Calculated properties

Crystal & Space group & Functional & Volume [Å³/atom] & experiment \\
\hline
Ag$_{4}$Ni$_{5}$ & I4/m & PBEsol & 13.4 & - \\
Al$_{4}$IrRh$_{3}$ & P4/mmm & SevenNet-0 (machine-learned potential) & 13.6 & - \\
NbPt3S8 & P-3m1 & rev-vdW-DF2 & 18.8 & - \\
MnPd3 & P63/mmc & r2SCAN & 14.9 & MnPd3 (I4/mmm): volume 14.83 Å³/atom (diffraction) \\